Computed values

With r²SCAN, we obtain for α-CV2 (at 2.5 GPa) a lattice constant a of 4.498 Å, a lattice constant b of 5.729 Å, a lattice constant c of 4.992 Å, a density of 5.880 g/cm³, a mean distance to the nearest neighbour of 1.999 Å and a shortest distance from V to its first shell of neighbours of 1.999 Å. Experiment gives CV2 (Pbcn) a = 4.567, b = 5.744, c = 5.026 Å (diffraction, on the paper's own axes). Experiment gives CV2 (hexagonal, P63/mmc) at ambient pressure a density of 5.75 g/cm³ (theoretical).

With WC, we obtain for ZrCo2P2 (I4/mmm) a theoretical band gap of 0.00 eV.

Calculations on MnGe2SSe2 (Imm2) with HSE (remark: doubtful: it includes the strain energy of another functional's geometry) yield a formation energy of -0.42 eV per atom.

With AM05, we obtain for Cr3Cu (Cmmm) a volume of 11.1 Å³ per atom.